## Pt3As2P4 in No. 61
DFT-r2SCAN results
shear modulus: 120 GPa
Young's modulus of elasticity: 294 GPa

## PdRhTe in Pnma
DFT-r2SCAN results
net magnetization: 0.00 μ_B/atom

## ZnMnF4 in Pnc2
r2SCAN+U results
heat of formation: -2.77 eV/atom

## lithium iodate (LiIO3) in No. 173
DFT-PBE results
calculated energy band gap: 3.68 eV
lab value: band gap = 4.0 eV (room-temperature experimental gap)